Task: estimate the PET-MAD-S 1.6 (machine-learned potential) result for Y3AlN4 in P-43m.
Answer: formation energy -1.6 eV per atom

Q: What does DFT (PBEsol) give for Co2SeS in P-6m2?
A: The density is 7.352 g/cm³, the mean distance to the nearest neighbour is 2.335 Å, the lattice constant a is 3.418 Å, the lattice constant c is 5.110 Å and the mean distance from the Co site to its 6 nearest neighbours is 2.351 Å.

Q: What does DFT-LDA give for NbW3S8 in P-6m2 (-1% isotropic strain within the (0001) plane)?
A: The theoretical band gap is 0.0 eV.

Task: estimate the DFT-LDA result for PtZn in P6_3/mmc (remark: doubtful).
Answer: density of states within about 0.2 eV of the Fermi level 0.262 states/eV per atom

Task: estimate the DFT (PBEsol) result for CuPd5P2As2 in Fmm2 (+1.2% biaxial strain in the (010) plane).
Answer: density of states within about 0.2 eV of the Fermi level 0.626 states/eV per atom, energy relative to the unstrained cell 2.003 meV/atom and mean in-plane stress, positive in tension 1.391 GPa

Task: estimate the DFT (PBEsol) result for CuAl3 in P63/mmc (remark: doubtful).
Answer: density of states within about 0.2 eV of the Fermi level 0.390 states/eV per atom

Q: What does MACE-MPA-0+D3(BJ) (machine-learned potential) give for BiSb3S6 in Cm?
A: The formation energy is -0.4 eV per atom.

Q: What does HSE06@PBE give for a sheet of W2Se3S (+2% biaxial strain in its plane)?
A: The theoretical smallest direct gap is 1.818 eV.

Q: What does DFT-LDA give for 1T-HfSe2?
A: The lowest optical phonon at the zone centre (negative if imaginary) is 103.3 cm⁻¹.

Task: estimate the DFT (PBE) result for AuGaSTe in R3m.
Answer: volume 27 Å³ per atom

Task: estimate the r2SCAN meta-GGA result for TaNb3VN5 in Cm.
Answer: density of states within about 0.2 eV of the Fermi level 0.093 states/eV per atom

Task: estimate the r²SCAN+SOC result for a two-dimensional crystal of MoTe2.
Answer: ionization energy 4.9 eV

Task: estimate the DFT (PBE) result for Au2SiP2 in Cmcm.
Answer: volume 20 Å³ per atom

Q: What does DFT (PBE) give for Si6GeSn5 in P3m1 (-3% isotropic strain within the (0001) plane)?
A: The volume is 26 Å³ per atom.

Q: What does MACE-MPA-0 (machine-learned potential) give for Ca4ZnO5 in I4/mmm?
A: The elastic constant C44 is 76.84 GPa, the Poisson's ratio (Hill average) is 0.230, the longitudinal speed of sound in a polycrystal is 7.413 km/s, the transverse speed of sound in a polycrystal is 4.388 km/s and the elastic Debye temperature is 609.3 K.

Q: What does PET-MAD-S 1.6 (machine-learned potential) give for SnGe7 in P3m1?
A: The shear modulus (Hill average) is 32.87 GPa, the Young's modulus (Hill average) is 82.44 GPa, the elastic constant C11 is 100.6 GPa, the elastic constant C12 is 36.93 GPa, the elastic constant C13 is 26.48 GPa and the elastic constant C33 is 122.3 GPa.

Q: What does vdW-DF-C09 give for MgZnO2 in P3m1 (+1.5% isotropic strain within the (0001) plane)?
A: The energy relative to the unstrained cell is 2.546 meV/atom and the mean in-plane stress, positive in tension is 1.891 GPa.

Task: estimate the DFT (PBE) result for LuY2Ni3Sb3 in P3m1 (uniaxially strained by -2% along [11-20]).
Answer: lattice constant a 4.470 Å, lattice constant c 11.03 Å, density 7.877 g/cm³, mean distance to the nearest neighbour 2.707 Å, shortest distance from Sb to its first shell of neighbours 2.692 Å and longest distance from Sb to its first shell of neighbours 2.802 Å

Q: What does DFT (PBE) give for V2MnCoAs2 in R3m (-4.5% equibiaxial strain in (11-20), other strain components zero)?
A: The energy relative to the unstrained cell is 84.93 meV/atom and the mean in-plane stress, positive in tension is -24.07 GPa.

Task: estimate the r2SCAN meta-GGA result for B8 BeS.
Answer: energy relative to the zinc blende structure 572.5 meV/atom

Q: What does MACE-MPA-0+D3(BJ) (machine-learned potential) give for GaAlN2 in P3m1 (+1.2% isotropic strain within the (0001) plane)?
A: The volume is 11 Å³ per atom.

Task: estimate the DFT (PBEsol) result for KCdSb in P4/nmm (+2% isotropic strain within the (001) plane) (remark: without LO-TO splitting).
Answer: highest zone-center phonon 140 cm⁻¹

Experiment gives unstrained SiO2 (rutile (stishovite), P42/mnm) a highest zone-centre phonon of 967 cm⁻¹ (Raman scattering).
Task: estimate the r2SCAN meta-GGA result for rutile-type SiO2 (uniaxially strained by +1.2% along [110]) (remark: without LO-TO splitting).
Answer: highest zone-center phonon 946 cm⁻¹

Task: estimate the WC result for a two-dimensional crystal of CdBiS2Cl.
Answer: theoretical smallest direct gap 1.197 eV